Computed values

PBEsol gives layered LCO a density of 5.149 g/cm³, a mean distance to the nearest neighbour of 1.951 Å, a lattice constant a of 2.815 Å, a lattice constant c of 13.80 Å and a mean distance from the Co site to its 6 nearest neighbours of 1.908 Å. When it is measured, the density is 5.06 g/cm³ (α-NaFeO2 type, theoretical density of the crystal) and a = 2.816, c = 14.08 Å (powder X-ray diffraction). r²SCAN gives Al1 Cu2 Si1 Zn4 (P6̄m2, hexagonal) a density of 6.451 g/cm³, a mean distance to the nearest neighbour of 2.461 Å, a lattice constant a of 4.119 Å, a lattice constant c of 7.772 Å and a mean distance from the Cu site to its 11 nearest neighbours of 2.601 Å. HSE06 gives Ag1 Ba1 O4 (P1̄, triclinic) a density of 5.344 g/cm³, a mean distance to the nearest neighbour of 1.839 Å, a lattice constant a of 4.792 Å, a lattice constant b of 6.172 Å, a lattice constant c of 6.654 Å and a mean distance from the Ag site to its 4 nearest neighbours of 2.006 Å. r²SCAN gives Ru2CuAl (Pmmm) a density of 9.370 g/cm³, a mean distance to the nearest neighbour of 2.562 Å, a lattice constant a of 2.966 Å, a lattice constant b of 2.969 Å, a lattice constant c of 5.890 Å and a mean distance from the Ru site to its 12 nearest neighbours of 2.694 Å.